Calculated properties

As measured, unstrained V2O5 (Pmmn) has a smallest direct gap of 2.3 eV (powder, diffuse reflectance). We ran hybrid DFT (HSE06) on shcherbinaite (V2O5) (sheared by +0.75% between the [010] and [100] axes) and found that its theoretical direct band gap is 3.741 eV.
We ran DFT (PBEsol) on Ag2ZnI4 (#82) and found that its theoretical direct band gap is 1.929 eV.
We ran PBE0 on ordered AlAs0.6P0.4 (#160) and found that its theoretical direct band gap is 3.709 eV.
We ran PBEsol+D3(BJ) on MgCdHgTe3 (Cm) and found that its theoretical direct band gap is 0.590 eV.
When LaSbO4 (#15) is calculated with TM, the theoretical direct band gap is 2.519 eV.
When Na2TeO4 (I4/mmm) is calculated with hybrid DFT (HSE06), the theoretical direct band gap is 3.759 eV.
We ran DFT (r2SCAN) on ordered Sc2Se1.5S0.5Te (#5) and found that its theoretical direct band gap is 1.371 eV.
When Ga2Te5 (I4/m) is measured, the smallest direct gap is 1.36 eV (film, optical absorption corrected for scattering). When Ga2Te5 (I4/m) (-1.2% uniaxial strain along [001]) is calculated with r2SCAN+D4, the theoretical direct band gap is 1.383 eV.
When BaZn2MgSi2O8 (#147) is calculated with CAM-B3LYP, the theoretical direct band gap is 8.960 eV, the G_VRH is 68.54 GPa, the Hill-averaged Young's modulus is 173.9 GPa, the elastic modulus C11 is 255.3 GPa, the elastic modulus C12 is 102.4 GPa and the elastic modulus C13 is 58.87 GPa.
When YBi3O4Se2 (#38) is calculated with hybrid DFT (HSE06), the theoretical direct band gap is 2.583 eV.
When ordered CdSe0.5Te0.5 (#25) is calculated with ωB97X, the theoretical direct band gap is 5.255 eV.
As measured, unstrained Cu2SiS3 (Cc) has a band gap of 2.56 eV (powder). We ran r2SCAN+D3(BJ) on Cu2SiS3 (#36) ((010) biaxial strain, ε = +2.25%) and found that its theoretical direct band gap is 1.589 eV.